Calculated properties

| Formula | Space group | Case | Functional | Remark | Calculated E$_{gap}$ [eV] | lab value |
|---|---|---|---|---|---|---|
| ordered W$_{0.5}$Mo$_{0.5}$Ru$_3$ | P$\bar{6}$m2 | +2% axial strain along [0001] at fixed cross-section | DFT-PBE | - | 0.00 | - |
| NbSe$_2$F | Amm2 | at a pressure of 2 GPa | revPBE | - | 0.00 | - |
| zirconium orthosilicate | Cmmm | - | B3LYP | - | 3.47 | ZrSiO4 (I41/amd): band gap 7.1 eV (estimate from synchrotron-excited luminescence spectra) |
| zinc-blende AlP | F-43m | +2% biaxial strain in the (001) plane, other dimensions held | GW (G₀W₀@PBE) | - | 2.24 | unstrained AlP (F-43m): band gap 2.42 eV (298 K) |
| cotunnite (lead dichloride) | - | +2.25% (010) biaxial strain | PBE0@PBE | - | 5.54 | unstrained PbCl2 (orthorhombic, Pnma): band gap 4.86 eV (5 K, from n=1 and n=2 excitons, assumed hydrogenic, exciton series) |
| HfSnO$_4$ | P$\bar{4}$m2 | - | GW (G₀W₀@PBE) | - | 3.08 | - |
| Mg$_2$Cd$_4$Se$_3$Te$_3$ | P3m1 | - | GLLB-SC | - | 1.38 | - |
| LuNbSe$_6$ | Pm | at a pressure of 4 GPa | PBE+D3(BJ) | - | 0.00 | - |
| diarsenic trisulfide | - | 2D sheet | PBE+D3(BJ) | - | 1.06 | - |
| zinc-blende ZnS | F$\bar{4}$3m | +0.5% (001) biaxial strain | GW (G₀W₀@PBEsol) | - | 3.29 | unstrained ZnS (F-43m): band gap 3.7 eV (295 K, optical transmission) |
| Sc$_2$TaVAl$_2$As$_2$ | Pm | at a pressure of 6 GPa | DFT-PBEsol | - | 0.00 | - |
| antimony tritelluride | - | 2D sheet | HSE06@PBE | - | 1.05 | - |
| Cu2O | Pn-3m | +4.5% biaxial strain in the (001) plane | DFT-PBE | - | 0.27 | unstrained Cu2O (Pn-3m): band gap 2.0 eV (0 K) |
| Zr$_4$Si$_5$P$_3$ | Pm | - | DFT-PBE | - | 0.00 | - |
| CoMo | Pm$\bar{3}$m | - | r²SCAN+rVV10 | not the ground state | 0.00 | - |
| Hf2SSe3 | P3m1 | - | GW (G₀W₀@LDA) | - | 0.71 | Hf2SSe3 (alloy, P-3m1): band gap 1.35 eV (300 K, optical absorption edge) |